r2SCAN+rVV10 run on AgCd2GaSe2S2 in Cm, monoclinic finished: atomic volume = 24.6 Å³ per atom
DFT (r2SCAN) run on calcium metaborate-I finished: atomic volume = 11.0 Å³ per atom [lab value: volume = 10.98 Å³/atom (diffraction)]
r2SCAN+rVV10 run on SiAsSe in Pnna, orthorhombic finished: atomic volume = 24.6 Å³ per atom
DFT (r2SCAN) run on CrB-type ScSi in Cmcm finished: atomic volume = 18.1 Å³ per atom
DFT (r2SCAN) run on Yb2O2S (ytterbium oxysulfide) in P-3m1, trigonal finished: atomic volume = 15.6 Å³ per atom
DFT (r2SCAN) run on ZnPd3O6 in Cmmm finished: atomic volume = 11.0 Å³ per atom
r2SCAN+rVV10 run on Ag4HfTe4 in I-42m, tetragonal finished: atomic volume = 29.6 Å³ per atom
r2SCAN+U run on Ti3NbO8 in C2/m, monoclinic finished: atomic volume = 10.9 Å³ per atom